DFT results

compound; space group; system; theory; remark; result; measured
tetragonal IrRh₂Sb; I4/mmm, #139; -; PBEsol+SOC; -; density of states within about 0.2 eV of the Fermi level 1.212 states/eV per atom; -
cubic CoMn₂Si; F4̄3m, #216; constrained to the Mn₂RuSi lattice; OFR2; doubtful; "density of states within about 0.2 eV of the Fermi level 0.601 states/eV per atom; mean Fermi velocity 1.967 10⁵ m/s; spin polarisation near the Fermi level 99.77 %; largest spin moment on one atom 2.938 μB"; -
tetragonal Sn₂Al₂Ba; I4/mmm, #139; -; HSE06; doubtful: it relaxed to a cell whose proportions differ from the given one's by over 8%; density of states within about 0.2 eV of the Fermi level 0.209 states/eV per atom; -
rutile molybdenum dioxide; -; -; TM; -; "density of states within about 0.2 eV of the Fermi level 0.224 states/eV per atom; spin polarisation near the Fermi level 92.76 %; largest spin moment on one atom 1.806 μB"; -
orthorhombic Cu₂Pd₃Ge; Cmmm, #65; uniaxial [010] strain of -3%; HSE06; -; "density of states within about 0.2 eV of the Fermi level 0.198 states/eV per atom; energy relative to the unstrained cell 4.283 meV/atom; uniaxial stress, positive in tension -3.227 GPa"; -
hexagonal AlAu₂Ta; P6₃/mmc, #194; -; rev-vdW-DF2; -; density of states within about 0.2 eV of the Fermi level 0.497 states/eV per atom; -
orthorhombic SnCuAg; Amm2, #38; -; r2SCAN; -; "density of states within about 0.2 eV of the Fermi level 0.311 states/eV per atom; mean Fermi velocity 10.24 10⁵ m/s; Drude plasma energy (mean over directions) 7.652 eV; resistivity times mean free path, ρλ (mean over directions) 10.03 10⁻¹⁶ Ω m²"; -
tetragonal ZnIr₂V; P4/mmm, #123; +1% biaxial strain parallel to (001); PBEsol; -; "density of states within about 0.2 eV of the Fermi level 0.754 states/eV per atom; mean Fermi velocity 4.975 10⁵ m/s; energy relative to the unstrained cell 2.117 meV/atom; mean in-plane stress, positive in tension 2.584 GPa"; -
CrB-type yttrium monosilicide; -; uniaxial [100] strain of -0.8%; PBEsol; -; "density of states within about 0.2 eV of the Fermi level 0.542 states/eV per atom; mean Fermi velocity 4.271 10⁵ m/s; energy relative to the unstrained cell 0.635 meV/atom; uniaxial stress, positive in tension -1.141 GPa"; -
α-aluminum; -; uniaxial [111] strain of -2.4%; WC; -; "density of states within about 0.2 eV of the Fermi level 0.374 states/eV per atom; mean Fermi velocity 14.88 10⁵ m/s; Drude plasma energy (mean over directions) 12.43 eV; Drude plasma energy (in the basal plane) 12.60 eV; Drude plasma energy (along c) 12.09 eV; resistivity times mean free path, ρλ (mean over directions) 4.988 10⁻¹⁶ Ω m²"; unstrained Al (Fm-3m): plasma energy = 12.5 eV (298 K, intraband Drude strength, optical), plasma energy = 15 eV, plasma energy = 14.8 eV, product of resistivity and mean free path = 7.6 10⁻¹⁶ Ω m² (single crystal, by Fuchs' model, residual resistivity against thickness)
rhombohedral GaSb₃Se₄Te₂; R3m, #160; +1.6% biaxial strain parallel to (0001); optB88-vdW; -; "density of states within about 0.2 eV of the Fermi level 0.100 states/eV per atom; energy relative to the unstrained cell 3.162 meV/atom; mean in-plane stress, positive in tension 1.044 GPa"; -
tetragonal RhZr₂Mg; P4mm, #99; -; HISS; -; "density of states within about 0.2 eV of the Fermi level 0.378 states/eV per atom; mean Fermi velocity 4.773 10⁵ m/s"; -
trigonal PtHf₂Se₆; P3̄m1, #164; constrained to the Hf₂PtS₆ lattice; LDA; -; density of states within about 0.2 eV of the Fermi level 0.165 states/eV per atom; -
tetragonal Ga₆HfMg; P4/mmm, #123; -; N12; -; density of states within about 0.2 eV of the Fermi level 0.349 states/eV per atom; -
TiSnSe4; C2/m; -1.2% biaxial strain in the (100) plane; HSE06+D3(BJ); -; "density of states within about 0.2 eV of the Fermi level 0.159 states/eV per atom; energy relative to the unstrained cell 2.729 meV/atom; mean in-plane stress, positive in tension -1.498 GPa"; -
Hf4AuC2S; P-6m2; -; HSE06; -; density of states within about 0.2 eV of the Fermi level 0.423 states/eV per atom; -